## rhombohedral Ca2PI [R-3m]
r2SCAN+rVV10 results
formation energy: -1.65 eV/atom

## pure-silica chabazite (SiO2) [R-3m]
r²SCAN results
volume: 22.0 Å³/atom
experimental value: SiO2 (P3121): volume 12.62 Å³/atom (diffraction)

## orthorhombic YPdAl2 [Cmcm]
r²SCAN results
volume: 19.0 Å³/atom

## cadmium-doped GaP (doping level 1×10¹⁷/cm³, strain +0.5%)
effective-mass theory with HSE06 parameters and dopant level results
binding energy: 62.1 meV
rms radius: 1.91 nm